Calculated properties

formula	symmetry	case	experimental value	functional	remark	result
MnFe3Si4	R3	-	-	PBEsol+DMFT	-	largest long-lived d-shell local moment in the paramagnetic state 0.526 μB; largest instantaneous d-electron local moment 1.871 μB
RbGaPH	P3m1	Ba_Rb defect, 1 in 9	-	AM05	doubtful: it includes the strain energy of another functional's geometry	substitutional energy 0.04 eV
MgPbF6	R-3	(11-20) surface plane, 10.6 Å film	-	r2SCAN	-	electron affinity (EA) 6.41 eV
HfTiAl4	F-43m	Zn_Al defect, 1 in 32	-	PET-OMAD-S (machine-learned potential)	-	substitutional energy -0.07 eV
Sr4Mg2In6Al7Cd	Amm2	middle pair	-	r2SCAN+rVV10	-	density of electronic states g(E) within roughly 0.4 eV on either side of the Fermi level 0.249 states/eV per atom
Cu2ZnSiS2Te2	Fmm2	-	-	PBEsol	-	atomic volume 21.6 A^3/atom
Pb2SSe	Pmmm	S_i (q = 0) defect, 24-atom cell	undoped PbS0.5Se0.5 (alloy, Fm-3m): band gap 0.33 eV (300 K)	HSE03	-	theoretical width of the largest electronic gap close to E_F 0.586 eV; theoretical gap between the highest occupied and lowest unoccupied levels 0.586 eV
Ba4As	R-3m	La_Ba defect (12-fold site), 1 in 28	-	r2SCAN	-	density of electronic states g(E) within roughly 0.4 eV on either side of the Fermi level 1.165 states/eV per atom
Ni6TiSi2Ge2	Amm2	-	-	PBEsol	-	density of electronic states g(E) within roughly 0.4 eV on either side of the Fermi level 0.570 states/eV per atom; mixing energy relative to Ni6TiGe4 and Ni6TiSi4 in the P-6m2 structure -12.02 meV/atom
W7MoN8	P2	neutral Mo-on-W antisite (site 3 of 4), 32-atom cell, from the pure elements	-	SevenNet-0 (machine-learned potential)	-	defect formation energy -0.47 eV
Sr2Cu	Pnma	-	-	PBEsol	-	density of electronic states g(E) within roughly 0.4 eV on either side of the Fermi level 0.821 states/eV per atom; Voigt–Reuss–Hill shear modulus 10.61 GPa; Young's modulus (Voigt–Reuss–Hill average) 26.35 GPa; ν_H 0.241; longitudinal sound velocity v_l (polycrystalline) 2.913 km s⁻¹; transverse wave speed c_T in a polycrystalline solid 1.701 km s⁻¹
ZnGa4As4S	R3m	-	-	MACE-MPA-0 (machine-learned potential)	-	lowest zone-center optical phonon frequency (negative if imaginary) 41.84 1/cm